DFT results

compound; space group; system; functional; remark; ionization potential (IP) [eV]; lab value
(010) In₃PAs₂ surface; Imm2; film thickness 19.2 Å; GGA-PBEsol; -; 4.90; -
Janus SnSSe; P3m1; 2D sheet, 4-layer; DFT-LDA; doubtful; 6.59; -
InGaAs2; Cm; (010) surface, 4.2 Å film; GGA-PBE; -; 5.17; -
(101̄0) ZrSiC₂ surface; P6₃mc; film thickness 8.6 Å; GGA-PBEsol; -; 3.17; -
(101̄1) ilmenite-type sodium metaniobate surface; -; film thickness 13.4 Å; GGA-PBE; -; 6.50; -
3R-MoS2; R3m; sheet, 2 layers; PBE+D3(BJ); doubtful; 5.34; MoS2 (2H monolayer, P63/mmc): ionisation energy 6.02 eV (monolayer, UPS)
sinoite (disilicon dinitride oxide); -; (010) facet, film thickness 8.3 Å; vdW-DF-cx; -; 6.61; -
HfSSe; -; 2D sheet; r²SCAN; -; 6.02; -
Zn5S4Se; Cm; (010) surface, 7.7 Å film; GGA-PBEsol; -; 5.97; -
Janus PtSSe; P3m1; sheet, 1 layer; DFT-LDA; doubtful; 6.51; -
ordered GaTe₀.₂₅Se₀.₇₅; Cm; 2D sheet, 2-layer; PBE+D3(BJ); -; 5.19; -
anti-Ruddlesden-Popper Sr4Sb2O; I4/mmm; (100) surface, 9.9 Å film; GGA-PBEsol; -; 2.82; -